DFT results

Formula, Space group, lab value, Functional, Remark, Result
CaYFe2Ni2Ge2Si2, "P-4m2, #115", -, r2SCAN meta-GGA, -, V/N 16.0 Å^3/atom
Na3Fe2S4, Cmmm, -, DFT (PBEsol), -, formation energy -0.72 eV per atom
CdAsO2Cl, "P2_1, #4", -, HSE06+D3, -, calculated minimum direct energy gap 3.99 eV; calculated density 5.08 g/cm³; formation energy with respect to competing phases 0 meV per atom
NaLi2AlF6, R3, -, DD-r2SCANH, -, calculated Eg 14.51 eV
Au5S2Br, "Cmme, #67", -, r2SCAN+rVV10, -, V/N 24.3 Å^3/atom
LaLu3TeSe5, "P1, #1", -, optB86b-vdW, -, calculated Eg 0.91 eV
Cs2PdBrF3, Amm2, -, r2SCAN+rVV10, -, total magnetic moment per atom 0.00 Bohr magnetons per atom
iron pyroborate (Fe2B2O5), "P-1, #2", -, DFT (PBE), -, largest atomic magnetic moment 3.36 Bohr magnetons; magnetization 0.00 T; energy of the lowest non-ferromagnetic order relative to the ferromagnetic state -11 meV per magnetic atom
Ba2AlSbO6, "Fm-3m, #225", -, DFT (PBE), -, total magnetic moment per atom 0.00 Bohr magnetons per atom
SnAsPS, "Pmn2_1, #31", -, r2SCAN+rVV10, -, V/N 23.0 Å^3/atom
antifluorite dimagnesium carbide, -, bulk modulus 87 GPa (cubic), r2SCAN+rVV10, -, compression modulus 100 GPa
Cs2Rb7Br9, "Amm2, #38", -, r2SCAN meta-GGA, -, V/N 47.7 Å^3/atom
Ra3Tm4O9, "R-3, #148", -, r2SCAN meta-GGA, 4f moments left out, total magnetic moment per atom 0.00 Bohr magnetons per atom
NaBa2ReO6, Fm-3m, -, DFT (PBE), -, calculated density 6.55 g/cm³; formation energy with respect to competing phases -74 meV per atom; cohesive energy of the solid 5.46 eV per atom
β-Li2ZrCl6, C2/m, -, r2SCAN meta-GGA, -, formation energy -2.11 eV per atom
lithium carbonate (Li2CO3), "P6_3/mcm, #193", Li2CO3 (C2/c): volume 9.74 Å³/atom (diffraction), r2SCAN meta-GGA, -, V/N 8.0 Å^3/atom
potassium fluorogermanate (K2GeF6), "P6_3mc, #186", -, HSE06 hybrid DFT, -, calculated Eg 8.79 eV
NaFe2VS4, Cm, -, r2SCAN+rVV10, -, formation energy -0.90 eV per atom
SrGdAu2Sb2, "P6_3/mmc, #194", -, r2SCAN+rVV10, -, formation energy -1.00 eV per atom
β-sodium thiophosphate, -, "density 2.2 g/cm³ (cubic, approximate value)", r2SCAN meta-GGA, -, calculated density 2.23 g/cm³; formation energy with respect to competing phases 6 meV per atom; cohesive energy of the solid 3.35 eV per atom
Y4CuFe3O12, P-1, -, r2SCAN+U, -, V/N 11.2 Å^3/atom
K3Cr4S8, R-3m, -, DFT (PBE), -, total magnetic moment per atom 0.73 Bohr magnetons per atom
K2Zn2W3O12, C2, -, r2SCAN meta-GGA, -, formation energy -2.15 eV per atom
ScMgSi, "I4/mmm, #139", -, r2SCAN meta-GGA, -, total magnetic moment per atom 0.00 Bohr magnetons per atom